rock salt sodium bromide (space group No. 225) by PBEsol -> mean atomic volume 26.0 Å³/atom [measured: volume = 26.64 Å³/atom (diffraction)]